First-principles data

Formula & Symmetry & Method & Remark & Result & experiment \\
\hline
RuBi2O5 & P1, no. 1 & r2SCAN+rVV10 & - & magnetic polarization J 0.00 T & - \\
NiAlTaO6 & P6322 & r2SCAN+U & - & magnetic polarization J 0.00 T & - \\
Co2Sr3O5Br2 & Ccce, no. 68 & r2SCAN+U+rVV10 & - & magnetic polarization J 0.00 T; lowest energy among non-FM spin configurations, referenced to FM -276 meV per magnetic atom & - \\
HfNiBeS4 & P3m1, no. 156 & r2SCAN+rVV10 & - & magnetic polarization J 0.00 T; abs(P(EF)) 8 % & - \\
Ni2Gd2O5 & Pmc2_1, no. 26 & r2SCAN+U & the magnetic order is undecided & magnetic polarization J 0.00 T; lowest energy among non-FM spin configurations, referenced to FM -42 meV per magnetic atom & - \\
CoSb2S2O4F12 & P-1 & r2SCAN+U+rVV10 & the magnetic order is undecided & magnetic polarization J 0.11 T; lowest energy among non-FM spin configurations, referenced to FM 0.0 meV per magnetic atom & - \\
AlMnFe2 & I4/mmm, no. 139 & r²SCAN & - & magnetic polarization J 0.00 T; abs(P(EF)) 0.00 % & AlMnFe2 (Fm-3m): saturation moment per atom = 0.395 μB (magnetization) \\
Cu3FeO6 & Ibca & r2SCAN+U & the magnetic order is undecided & magnetic polarization J 0.12 T; abs(P(EF)) 100 %; lowest energy among non-FM spin configurations, referenced to FM -79 meV per magnetic atom & - \\
Fe11O16 & Cc, no. 9 & r2SCAN+U & - & magnetic polarization J 0.00 T; lowest energy among non-FM spin configurations, referenced to FM -236 meV per magnetic atom & - \\
double perovskite IrCaBa2O6 & - & r²SCAN & - & magnetic polarization J 0.00 T & - \\
Ni3SiO5 & R-3m, no. 166 & r2SCAN+U & the magnetic order is undecided & magnetic polarization J 0.21 T; lowest energy among non-FM spin configurations, referenced to FM -51 meV per magnetic atom & - \\